First-principles data

compound, symmetry, case, method, remark, result, experimental value
tetragonal YSc₄BN₆, P4mm, -, MACE-MPA-0 (machine-learned potential), without LO-TO splitting, ω_max(Γ) 1020 1/cm, -
Ru3AuAlB7, Pm, +2% biaxial strain in the (001) plane, DFT-PBEsol, -, V/N 10 Å^3/atom, -
thortveitite-type Cd₂As₂O₇, -, -, MACE-MPA-0 (machine-learned potential), -, V/N 15 Å^3/atom, "volume = 13.55 Å³/atom (293 K, diffraction)"
TaWS2Se2, P3m1, +3% biaxial strain in the (0001) plane, PBE+D3(BJ), -, electronic DOS in a window of about ±0.2 eV centered on the Fermi energy 0.436 states/eV per atom; strain energy per atom 24.99 meV per atom; mean in-plane stress σ_∥ (positive = tensile) 6.726 GPa, -
tetragonal ordered Mg₀.₅Zn₀.₅O, P4/mmm, -, DFT-PBEsol, -, frequency of the lowest Γ-point optical mode (negative values denote imaginary frequencies) 185.3 1/cm; average high-frequency dielectric constant 4.274; long-wavelength refractive index n_∞ averaged over polarisation directions 2.067; optical anisotropy Δn (n_e − n_o) 0.003, -
monoclinic B₆P₅N, Cm, +4.5% shear deformation between [100] and [010], DFT-r2SCAN, -, average nearest-neighbour interatomic distance 1.797 angstrom; distance from boron to the closest atom in its first coordination shell 1.621 angstrom; longest B bond length in the first coordination shell 1.940 angstrom, -
tetragonal Fe₆PtAg, P4/mmm, -, PET-OMat-S (machine-learned potential), doubtful: it relaxed to a cell whose proportions differ from the given one's by over 8%, formation enthalpy 0.1 eV/atom, -
tetragonal IrCoSi₄, P4/mmm, -, BLYP, doubtful: it includes the strain energy of another functional's geometry, formation enthalpy -0.2 eV/atom, -
rhombohedral Cd₃In₂O₆, R3m, -, DFT-PBEsol, -, formation enthalpy -1.3 eV/atom, -
trigonal CuCdInO₃, P3m1, pressurized to 5 GPa, DFT-r2SCAN, -, V/N 12 Å^3/atom, -
In3GaSe4, P3m1, "+1% uniaxial strain along [0001], other dimensions held", DFT (LDA), -, m_h* (harmonic average over directions) 0.110 m_e; strain energy per atom 0.292 meV per atom; longitudinal stress in uniaxial tension (+) or compression (−) 0.327 GPa, -
monoclinic HfNbAl₆, C2/m, -, DFT-PBEsol, -, V/N 16 Å^3/atom, -